Computed values

zircon LuVO4 by RS-DDH → calculated max. energy gap near EF 5.322 eV, calculated gap between the highest occupied and lowest unoccupied levels 5.322 eV; vs lab value: band gap = 3.76 eV (optical absorption)
ordered ZnSe0.75Te0.25 (I-42m, #121) by DFT-HSE06 → calculated max. energy gap near EF 2.244 eV, calculated gap between the highest occupied and lowest unoccupied levels 2.244 eV
Sc2PbHfO6 (scandium lead hafnium oxide) (R3, #146), neutral antisite Hf on the Pb sublattice (Hf_Pb), supercell size: 40 atoms by M05 → calculated max. energy gap near EF 3.894 eV, calculated gap between the highest occupied and lowest unoccupied levels 1.364 eV
Pb3O4 (Pbam) by DD-PBE0 → calculated max. energy gap near EF 2.076 eV, calculated gap between the highest occupied and lowest unoccupied levels 2.076 eV; vs lab value: Pb3O4 (P42/mbc): band gap = 2.1 eV (powder, optical)